Computed values

Calculations on Ru2RhNiAl4 (P4mm, No. 99) with PET-OMat-S (machine-learned potential) yield a compression modulus of 181 GPa.
Calculations on moganite (SiO2) (C2/c) (+1.5% shear strain between [010] and [001]) with PET-MAD-S 1.6 (machine-learned potential) yield a strain energy per atom of 0.183 meV/atom and a shearing stress of 0.305 GPa.
Calculations on Tl2Ga2S3Se (R3m) with rev-vdW-DF2 yield a cell volume per atom of 25.7 Å³ per atom.
Calculations on Ga4Al3NAs6 (R3m, No. 160) with PET-OMat-S (machine-learned potential) yield a shear modulus (VRH average) of 29.03 GPa, a VRH Young's modulus of 75.93 GPa, a C11 of 99.06 GPa, a C12 of 59.50 GPa, a C13 of 32.90 GPa and a C33 of 144.9 GPa.
Calculations on NbPt3S8 (P-3m1, No. 164) (+3.6% biaxial strain in the (0001) plane) with r2SCAN+D3(BJ) yield a mean density of states in a window of roughly ±0.4 eV centred on EF of 0.234 states/eV per atom, a strain energy per atom of 30.98 meV/atom and a mean biaxial stress (tension positive) of 7.169 GPa.
Calculations on Cr2PtPdNi2 (P4/mmm) with DFT-PBEsol (remark: not the ground state; doubtful) yield a C33 of 332.7 GPa, a C44 of 145.4 GPa, a polycrystalline Poisson's ratio ν (Hill average) of 0.310, a longitudinal sound velocity vl (polycrystalline) of 5.832 km s⁻¹, a polycrystalline transverse sound velocity of 3.060 km s⁻¹ and a Debye temperature from elastic constants of 442.9 K.
With MACE-MPA-0 (machine-learned potential), we obtain for Y3FeIn5 (P-62m, No. 189) (remark: not the ground state) a C44 of 52.89 GPa, a polycrystalline Poisson's ratio ν (Hill average) of 0.282, a longitudinal sound velocity vl (polycrystalline) of 3.902 km s⁻¹, a polycrystalline transverse sound velocity of 2.150 km s⁻¹ and a Debye temperature from elastic constants of 247.0 K.
Calculations on CsEuTe2 (P63/mmc) (-1.2% uniaxial strain along [0001]) with DFT-PBEsol yield a mean transverse strain ε_trans of 0.520 %.
Calculations on Rb2AgNbO4 (I-42m, No. 121) with vdW-DF2 yield a hole conductivity effective mass (directional harmonic mean) of 2.207 m_e.
With TM, we obtain for NbWS5 (P21/m, No. 11) (on the lattice of NbWSe5) a mean density of states in a window of roughly ±0.4 eV centred on EF of 0.178 states/eV per atom.
With hybrid DFT (HSE06), we obtain for Mn4Rh4CoIr3Si4 (P-43m) a calculated energy band gap of 0.00 eV.
With hybrid DFT (HSE06), we obtain for CsHgGaF6 (P312) (+3% shear strain between [11-20] and [1-100]) a calculated energy band gap of 5.17 eV.
With PET-OMat-S (machine-learned potential), we obtain for Ni2Pd8Ga (C2/m, No. 12) a cell volume per atom of 14.5 Å³ per atom.
With MACE-MPA-0 (machine-learned potential), we obtain for AgCeCu2 (P63/mmc, No. 194) a C44 of 21.49 GPa, a polycrystalline Poisson's ratio ν (Hill average) of 0.409, a longitudinal sound velocity vl (polycrystalline) of 3.248 km s⁻¹, a polycrystalline transverse sound velocity of 1.274 km s⁻¹ and a Debye temperature from elastic constants of 160.0 K.
With hybrid DFT (HSE06), we obtain for Cu4Zr2Te5S (Cm) (+3% biaxial strain in the (001) plane) a cell volume per atom of 25.5 Å³ per atom.
With PET-OMAD-S (machine-learned potential), we obtain for AgNa2Cl3 (P-3m1, No. 164) a C44 of 15.19 GPa, a polycrystalline Poisson's ratio ν (Hill average) of 0.314, a longitudinal sound velocity vl (polycrystalline) of 3.737 km s⁻¹, a polycrystalline transverse sound velocity of 1.946 km s⁻¹ and a Debye temperature from elastic constants of 233.5 K.
Calculations on Se (C2221) with HSE06+D3(BJ) yield a calculated minimum vertical band gap of 2.037 eV and a hole conductivity effective mass (directional harmonic mean) of 0.839 m_e. In the lab, Se (P3221) shows a smallest direct gap of 1.95 eV (at an unstated temperature). In the lab, Se (trigonal, P3121) shows a hole mass of 1.4 m_e (density-of-states).
With PBEsol+SOC, we obtain for K3CeP2S8 (P21/c, No. 14) a magnetic moment per atom of 0.07 μB/atom.
Calculations on Fe7Co5PtNi (P4mm, No. 99) with PET-OMat-S (machine-learned potential) yield a formation energy per atom of -0.05 eV per atom.
Calculations on Tl2SiS3 (C2/m, No. 12) with hybrid DFT (HSE06) yield a ρ_calc of 5.209 g/cm3, an average nearest-neighbour interatomic distance of 2.434 Å, a unit-cell parameter a of 12.86 Å, a lattice parameter b of 6.739 Å, a c-axis length of 9.411 Å and an interaxial angle β in the conventional cell of 123.6 °. In the lab, Tl2SiS3 (triclinic, P-1) shows a density of 5.57 g/cm³ (calculated from lattice parameters, X-ray).
With hybrid DFT (HSE06), we obtain for Sc4AlC2Pb (P-6m2, No. 187) a compression modulus of 96 GPa.
Calculations on ordered Ge0.6Sn0.4Se0.2Te0.8 (Imm2, No. 44) (+3% biaxial strain in the (001) plane, other dimensions held) with DFT (r2SCAN) yield a calculated minimum vertical band gap of 0.275 eV.
With DFT (r2SCAN), we obtain for R-Nb2O5 (C2/m) a hole conductivity effective mass (directional harmonic mean) of 1.929 m_e.
With DFT (r2SCAN), we obtain for Sr3TiAl2O9 (P-3m1, No. 164) (+2% uniaxial strain along [0001]) a unit-cell parameter a of 5.398 Å, a c-axis length of 6.784 Å, a ρ_calc of 4.934 g/cm3, an average nearest-neighbour interatomic distance of 2.070 Å, a shortest Sr nearest-neighbour distance of 2.699 Å and a maximum first-shell bond length around strontium of 2.770 Å.
With MACE-MPA-0 (machine-learned potential), we obtain for Ta5TiGa2C2 (Amm2, No. 38) (remark: without LO-TO splitting) a highest Γ-point phonon frequency of 519 cm^-1.
With DFT-PBEsol, we obtain for Ti2Ta2Nb2C3 (C2/m, No. 12) a mean density of states in a window of roughly ±0.2 eV centred on EF of 0.482 states/eV per atom.
Calculations on Er5Ni2Sb (I4/mcm, No. 140) with DFT-PBE yield a cell volume per atom of 23.6 Å³ per atom.
With MACE-MPA-0+D3(BJ) (machine-learned potential), we obtain for Sc3GaAl4N8 (Cm) (+1% biaxial strain in the (010) plane) a strain energy per atom of 1.978 meV/atom and a mean biaxial stress (tension positive) of 2.667 GPa.
With PBEsol+DMFT, we obtain for MnFeSn (Pnma, No. 62) (-3.6% biaxial strain in the (001) plane) a largest long-lived d-shell local moment in the paramagnetic state of 2.700 μB and a highest instantaneous on-site magnetic moment of the d electrons of 3.071 μB.
With rev-vdW-DF2, we obtain for Ga2SSe2 (P-3m1, No. 164) (on the lattice of Sb2SSe2) an average nearest-neighbour interatomic distance of 2.637 Å and an average distance from the Ga site to its 6 nearest neighbors of 2.717 Å.
Calculations on SrCu2O3 (Pmmn) (+1.6% biaxial strain in the (010) plane) with hybrid DFT (HSE06) yield a calculated energy band gap of 0.00 eV.
With DFT-PBEsol, we obtain for Mn5In (Cmmm, No. 65) (+2% uniaxial strain along [010], other dimensions held) a magnetic moment per atom of 0.56 μB/atom.